Computed values

As measured, Mo2Zr (Fd-3m) has a volume of 18.36 Å³/atom (diffraction). vdW-DF-cx predicts that cubic Laves phase Mo2Zr has a volume per atom of 17.9 Å³/atom. In experiments on Co3S4 (Fd-3m), a = 9.42 Å (H1_1 (spinel type), diffraction) and the density is 4.86 g/cm³ (linneite, cubic). GGA-PBE gives thiospinel tricobalt tetrasulfide a lattice parameter along the a axis of 9.288 Å, a ρ_calc of 5.058 g/cm^3, a mean nearest-neighbor separation of 2.164 Å, a minimum distance from S to its nearest neighbors of 2.127 Å and a longest center-to-vertex distance in the S coordination polyhedron of 2.257 Å. GGA-PBEsol predicts that Sc3In2N5 [R-3m] (-0.8% biaxial strain in the (0001) plane) (remark: doubtful: the differences between the cells may be largely numerical noise or rounding) has a hole effective mass (harmonic mean over directions) of 0.398 mₑ. GGA-PBE predicts that trigonal tantalum niobium nitride (TaNbN2) [P3m1] has a volume per atom of 13.2 Å³/atom. PET-OMat-S (machine-learned potential) predicts that trigonal silver copper chloride (AgCuCl2) [P3m1] ((0001) in-plane biaxial strain of +2.4%, no out-of-plane cell relaxation) has a softest optical mode frequency at q = 0 (negative if unstable) of 11.68 1/cm. Experiment gives VBO3 (R-3c) a saturation moment per atom of 0.362 μB (single crystal, static magnetisation). optB88-vdW predicts that calcite-type VBO3 [R-3c] has a magnetic moment of 0.40 μ_B/atom. GGA-PBEsol gives a sheet of hafnium zirconium selenide (HfZrSe4) (remark: doubtful) a CBM effective mass of 0.29 mₑ. GGA-PBEsol predicts that trigonal TiSi2C3 [P3m1] (ε_biax = -0.75% in the (0001) plane) has a CBM effective mass of 0.91 mₑ. GGA-PBEsol gives tetragonal Ti2CN [P4/mmm] (at p = 2 GPa) (remark: without LO-TO splitting) a highest Γ-point phonon frequency of 615 1/cm. GGA-PBE gives antiperovskite RhFe3N a lattice parameter along the a axis of 3.847 Å, a ρ_calc of 8.293 g/cm^3, a mean nearest-neighbor separation of 2.083 Å, a minimum distance from Fe to its nearest neighbors of 1.924 Å and a longest center-to-vertex distance in the Fe coordination polyhedron of 1.924 Å. rev-vdW-DF2 predicts that monoclinic SnSi2O6 [C2] has a hole effective mass (harmonic mean over directions) of 2.895 mₑ. GGA-PBEsol predicts that a sheet of hafnium disulfide has an E_vac − E_CBM of 5.19 eV.